Sr2NiWO6 (I4/m): theory against experiment

Lattice constant a: calculated: r2SCAN meta-GGA 5.556 Å; DFT-LDA 5.456 Å; PBE+U 5.626 Å; DFT (PBEsol) 5.517 Å | lab: 5.56 Å (300 K, neutron powder diffraction); 5.56 Å (powder, X-ray diffraction)
Néel temperature: calculated: r²SCAN+U 35 K | lab: 54 K (bulk form)
Curie-Weiss temperature: calculated: r²SCAN+U -54 K | lab: -175 K; -92.8 K (fitted from 200 to 300 K, from the magnetic susceptibility, on a polycrystal)
Highest zone-center phonon (calculated without LO-TO splitting): calculated: r²SCAN+U 853 cm⁻¹ | lab: 850 cm⁻¹ (powder, Raman)